First-principles data

PET-OMAD-S (machine-learned potential) run on MgAgP [P4/nmm, #129] finished: volume per atom = 17.3 Å³/atom
PBEsol run on Mo2AsP [Imm2] finished: volume per atom = 15.0 Å³/atom
TM run on Y3AsTe2 [P-3m1, #164] finished: volume per atom = 27.0 Å³/atom
MACE-MPA-0 (machine-learned potential) run on ordered CdSe0.6Te0.4 [R3m, #160], [0001] axis strained uniaxially by +0.75% finished: volume per atom = 32.9 Å³/atom
r2SCAN run on RbTlSe [R3m, #160] finished: volume per atom = 37.7 Å³/atom
SCAN+rVV10 run on MoNi2Al [P4/mmm, #123] finished: volume per atom = 12.1 Å³/atom
r2SCAN run on CrB-type CaSi, [100] axis strained uniaxially by -2% finished: volume per atom = 23.4 Å³/atom [experiment: unstrained CaSi (Cmcm): volume 24.22 Å³/atom (diffraction)]
PBEsol run on Sr2WAlO6 [Fm-3m, #225] finished: volume per atom = 11.5 Å³/atom
TM run on rock-salt InN [Fm-3m, #225], [111] axis strained uniaxially by -1% finished: volume per atom = 12.6 Å³/atom [experiment: unstrained InN (P63mc): volume 15.39 Å³/atom (diffraction)]
r2SCAN run on GaAl2As3 [P31m] finished: volume per atom = 22.8 Å³/atom
LDA run on ordered AlSiTe0.5S0.5 [P2/m, #10] finished: volume per atom = 23.5 Å³/atom
LDA run on Au2Al3 [P-3m1] finished: volume per atom = 17.1 Å³/atom
PBEsol run on Hf2AlN3 [Immm, #71] finished: volume per atom = 10.5 Å³/atom
r2SCAN run on ScMn2Si2 [I4/mmm, #139] (remark: doubtful) finished: volume per atom = 14.7 Å³/atom
LDA run on Mg2PdAg [Fm-3m, #225] finished: volume per atom = 15.9 Å³/atom
SevenNet-0 (machine-learned potential) run on ReRh2 [Cmcm], +2% biaxial strain in the (010) plane finished: volume per atom = 14.6 Å³/atom
SCAN+rVV10 run on Au2ZnGeTe4 [I-4] finished: volume per atom = 28.6 Å³/atom
PET-OMAD-S (machine-learned potential) run on Rh3Al5 [Fmm2, #42] finished: volume per atom = 14.2 Å³/atom
r2SCAN run on ordered LiCl0.5Br0.5 [I-42d, #122] finished: volume per atom = 22.6 Å³/atom
r²SCAN0+SOC run on In4Al3P2Sb5 [R3m] finished: volume per atom = 29.3 Å³/atom
rev-vdW-DF2 run on LuSbTe [I4/mmm] finished: volume per atom = 27.6 Å³/atom
PBEsol run on scheelite YNbO4, [001] axis strained uniaxially by +0.75% finished: volume per atom = 12.2 Å³/atom [experiment: unstrained YNbO4 (C2/c): volume 12.22 Å³/atom (diffraction)]
r²SCAN+rVV10 run on ordered In0.5Ga1.5O3 [Cm, #8] finished: volume per atom = 11.3 Å³/atom
LDA run on NiAs-type AlP [P6_3/mmc, #194] finished: volume per atom = 15.6 Å³/atom